Simulation summary

AuLiTe4 [P2/c] by PBE+rVV10L (remark: doubtful: the gap is so narrow that the bands may be crossed or inverted) -> theoretical lowest direct band-gap energy E_dir 0.425 eV
MgTe [Fm-3m] by HSE06@PBE -> theoretical lowest direct band-gap energy E_dir 3.108 eV [measured: MgTe (zincblende, F-43m): band gap 3.4 eV (direct, low temperature)]
Zn4SSe2Te [Amm2] by PBE+D3(BJ) -> theoretical lowest direct band-gap energy E_dir 0.766 eV
ZnCdSe2 [P3m1] by HSEsol -> theoretical lowest direct band-gap energy E_dir 1.657 eV [measured: ZnCdSe2 (alloy, F-43m): band gap 2.1 eV (experimental value quoted from Adachi's 2009 compilation)]
InGaS2 [R3m], on the lattice of InGaSe2 by HSE06@PBE -> theoretical lowest direct band-gap energy E_dir 1.079 eV
Mg5Se4Te [Imm2] by r2SCAN+D3(BJ) -> theoretical lowest direct band-gap energy E_dir 2.613 eV
HgCdSe2 [P-4m2] by PBEsol0 -> theoretical lowest direct band-gap energy E_dir 1.215 eV
VNbO5 [Cm], under biaxial strain of +1.6% in the (001) plane by PBEsol -> theoretical lowest direct band-gap energy E_dir 1.760 eV
Ge5Si9 [C2], -0.8% biaxial strain in the (001) plane by PW91 -> theoretical lowest direct band-gap energy E_dir 0.949 eV
Ti2Y2O5Se2 [I4/mmm], P = 4 GPa by rev-vdW-DF2 (remark: doubtful: the gap is so narrow that the bands may be crossed or inverted) -> theoretical lowest direct band-gap energy E_dir 0.133 eV
InSc5N6 [C2/m] by PBEsol -> theoretical lowest direct band-gap energy E_dir 0.926 eV
TiSiC2 [Cm], +1.6% biaxial strain in the (001) plane by r2SCAN -> theoretical lowest direct band-gap energy E_dir 1.195 eV
RuZrN2 [R-3m], under biaxial strain of +1% in the (0001) plane by LDA -> theoretical lowest direct band-gap energy E_dir 0.647 eV
AlGa3P4 [Amm2], P = 4.5 GPa by GW (G₀W₀@PBEsol) -> theoretical lowest direct band-gap energy E_dir 2.057 eV
Ge3Si [P3m1] by HSE06 -> theoretical lowest direct band-gap energy E_dir 0.558 eV
Ga5P2As3 [I-4m2], -2.4% biaxial strain in the (001) plane by PBE -> theoretical lowest direct band-gap energy E_dir 1.276 eV [measured: unstrained GaAs0.6P0.4 (alloy, F-43m): band gap 1.91 eV (300 K)]
BAlN2 [P3m1] by PBEsol0 -> theoretical lowest direct band-gap energy E_dir 7.139 eV
sphene (TiCaSiO5) [C2/c], under biaxial strain of +4.5% in the (100) plane by r2SCAN -> theoretical lowest direct band-gap energy E_dir 3.214 eV
InAgSi2O6 [I-42m] by PW91 (remark: doubtful: the gap is so narrow that the bands may be crossed or inverted) -> theoretical lowest direct band-gap energy E_dir 1.015 eV
tetragonal SrC2 [I4/mmm] by HSE06@PBE -> theoretical lowest direct band-gap energy E_dir 3.765 eV
Sb2O3 [P-3m1] by GW (G₀W₀@PBE) -> theoretical lowest direct band-gap energy E_dir 0.998 eV [measured: Sb2O3 (Pccn): optical gap 3.32 eV (taking the transition as direct, at an unstated temperature, by diffuse reflectance, on a powder)]
Al2ScGaO6 [R3], under biaxial strain of -1.5% in the (0001) plane by LDA -> theoretical lowest direct band-gap energy E_dir 4.910 eV
CuNaS [P4/nmm], under biaxial strain of +3% in the (001) plane by HSE06 -> theoretical lowest direct band-gap energy E_dir 1.604 eV
YNaAsBr [R3m] by PBEsol0 -> theoretical lowest direct band-gap energy E_dir 3.507 eV